Simulation summary

According to HSE06+D3, α-CO [#198] (pressure: 1.5 GPa) has a calculated bandgap of 7.61 eV.
At the r2SCAN level, MoGaO2 [R-3m] shows a cell volume per atom of 11.3 A^3/atom.
At the r2SCAN+D3(BJ) level, C7H7IN2S [#2] (pressure: 2 GPa) shows a cell volume per atom of 10.9 A^3/atom.
At the r2SCAN level, La3Al15Ti5O37 [Cc] (remark: doubtful: the cell isn't fully relaxed) shows a cell volume per atom of 10.4 A^3/atom. Measurements on it find a volume of 9.93 Å³/atom (293 K, diffraction).
At the B1WC level, Mg2SrBa3Si4O14 [#8] shows a calculated bandgap of 6.08 eV.
At the r2SCAN level, rhodium palladium nickel germanide (RhPdNi2Ge2) [#99] (uniaxial [100] strain of -0.75%) shows a cell volume per atom of 13.2 A^3/atom.
At the LDA level, HfPt3TeSe7 [#156] (pressure: 1 GPa) shows an electronic DOS in a window of about ±0.4 eV centered on the Fermi energy of 0.293 states/eV per atom.
At the r2SCAN level, francium potassium sodium arsenide (FrKNaAs) [#164] (remark: doubtful: the gap is so narrow that the bands may be inverted) shows an electron effective mass of 0.10 m_e.
According to vdW-DF2, Hg3Mg2SeTe4 [#71] (remark: doubtful: it includes the strain energy of another functional's geometry) has a ΔH_f of -0.20 eV per atom.
According to r2SCAN, GaLaB2O6 [#148] (lattice parameters set to YGaB2O6 values) has a polycrystalline shear modulus in the Voigt-Reuss-Hill approximation of 59.15 GPa, a Hill-averaged Young's modulus of 162.7 GPa, an elastic modulus C11 of 401.9 GPa, an elastic modulus C12 of 199.0 GPa and an elastic modulus C13 of 171.8 GPa.
At the PBEsol+DMFT level, VPdN2 [I-42d] (on the lattice of MnPdN2) shows a largest long-lived d-shell local moment in the paramagnetic state of 0.141 μ_B, a largest equal-time local magnetic moment of any d shell of 1.563 μ_B and a quasiparticle mass enhancement of 1.191.
At the SevenNet-0 (machine-learned potential) level, yttrium manganese platinum silicide (Y2MnPt3Si4) [#115] shows an elastic modulus C44 of 31.89 GPa, a ν (Hill average) of 0.400, a longitudinal wave velocity of the polycrystalline aggregate of 4.282 km/s, a S-wave velocity of the polycrystalline material of 1.749 km/s and a Debye temperature (elastic) of 229.1 K.
At the r2SCAN level, intermetallic Ti5Cu3 [#123] shows a bulk modulus B_0 of 135 GPa.
According to LDA, HgGaCl4 [P-1] has a calculated smallest direct gap of 2.666 eV.
At the SevenNet-0 (machine-learned potential) level, intermetallic CeCo2Al3 [#191] shows a cell volume per atom of 15.9 A^3/atom.
At the LDA level, InB2N2Sb [#156] shows an electronic DOS in a window of about ±0.2 eV centered on the Fermi energy of 0.158 states/eV per atom.
According to MS2, tin antimonide (SnSb3) [#166] has an electronic DOS in a window of about ±0.2 eV centered on the Fermi energy of 0.373 states/eV per atom.
According to r2SCAN+SOC, intermetallic SrMgAg5 [#119] ((001) biaxial strain, ε = +0.5%) has an electronic DOS in a window of about ±0.2 eV centered on the Fermi energy of 0.367 states/eV per atom.
At the BEEF-vdW level, terbium platinum phosphide (TbPtP) [#216] shows a total magnetic moment per atom of 1.98 μB per atom.
At the LDA level, MgCu2ZnO4 [Pmm2] (remark: doubtful: it includes the strain energy of another functional's geometry) shows a ΔH_f of -1.25 eV per atom.
At the HSE06 level, YCuZnIn2 [I4mm] shows an electronic DOS in a window of about ±0.2 eV centered on the Fermi energy of 0.347 states/eV per atom.
At the r2SCAN level, cesium platinum antimonide (Cs2PtSb2) [#63] shows a calculated bandgap of 0.98 eV.
At the PBEsol level, niobium cobalt silicide (Nb2Co4Si3) [#164] shows an electronic DOS in a window of about ±0.2 eV centered on the Fermi energy of 0.841 states/eV per atom.
According to LAK, calcium tungsten indium oxide (Ca2WInO6) [#225] (remark: doubtful: the average over energy may be far from the value at the Fermi level itself, and can even change the other way) has an electronic DOS in a window of about ±0.2 eV centered on the Fermi energy of 0.732 states/eV per atom.